DFT results

With DFT-PBEsol, we obtain for the Mo-Ir compound MoIr3 (P63/mmc, hexagonal) an atomic volume of 14 A^3/atom. Measurements on it find a volume of 14.29 Å³/atom (diffraction). With vdW-DF-cx, we obtain for Ca3CdRu2Zn6 (R3m) (remark: doubtful: it includes the strain energy of another functional's geometry) a formation energy of -0.2 eV/atom. With PET-OMAD-S (machine-learned potential), we obtain for 2H-SiC (P63mc) (+4.5% shear strain between [1-100] and [11-20]) a total energy per atom referenced to zero strain of 12.23 meV atom⁻¹ and a τ_shear of 8.318 GPa. With rVV10, we obtain for ReMoS3Te (P3m1) (at 1.5 GPa) (remark: without LO-TO splitting) a top zone-centre optical mode of 433 cm-1. Calculations on the zirconium tungsten nitride ZrW2N3 (Cm, monoclinic) with SevenNet-0 (machine-learned potential) (remark: doubtful: it relaxed to a cell whose proportions differ from the given one's by over 8%) yield a formation energy of -0.6 eV/atom. Calculations on PbBe2ZnSe4 (Pm) with DFT-PBEsol yield an atomic volume of 22 A^3/atom. With DFT-PBEsol, we obtain for SnGeSi (C2/m) (-0.8% biaxial strain in the (100) plane) an atomic volume of 25 A^3/atom. With DFT-PBEsol, we obtain for CuPt-ordered Ga2AsSb a C33 of 120.7 GPa, a C44 of 31.29 GPa, a polycrystalline Poisson's ratio ν (Hill average) of 0.252, an empirical-model Hv of 5.244 GPa, an aggregate compressional wave velocity VP of 4.386 km s⁻¹ and a transverse acoustic velocity vT in polycrystalline form of 2.527 km s⁻¹. With DFT-HSE06, we obtain for IrNiSn4 (P4/mmm) a lowest zone-center optical phonon frequency (negative if imaginary) of 82.08 cm-1. With DFT-r2SCAN, we obtain for the Au-Al compound Au3Al2 (I4/mmm, tetragonal) a density of states within about 0.2 eV of the Fermi energy of 0.251 states/eV per atom, an isotropically averaged Drude plasma energy of 6.793 eV, a free-carrier plasma energy in the ab plane of 7.670 eV, a c-axis unscreened plasma energy of 4.558 eV, a direction-averaged resistivity scaling figure of merit (ρ0λ) of 12.54 10⁻¹⁶ Ω m² and a basal-plane ρλ of 10.07 10⁻¹⁶ Ω m². Calculations on Na2Be2SbAs (P-6m2) (1 + 1 superlattice) with DFT-r2SCAN yield a ρ of 3.446 g cm⁻³, a mean nearest-neighbour distance of 2.598 angstrom, a lattice constant a of 3.998 angstrom, a c of 9.073 angstrom, a mean nearest-neighbour (NN) distance of arsenic for a coordination number of 3 of 2.308 angstrom and a mean nearest-neighbour (NN) distance of antimony for a coordination number of 3 of 2.308 angstrom. With DFT (LDA), we obtain for the titanium zirconium bismuth antimonide Ti4Zr4BiSb3 (Amm2, orthorhombic) (remark: doubtful: it includes the strain energy of another functional's geometry) an E_mix (ref. TiZrBi and TiZrSb, both I4/mmm) of 2.227 meV atom⁻¹.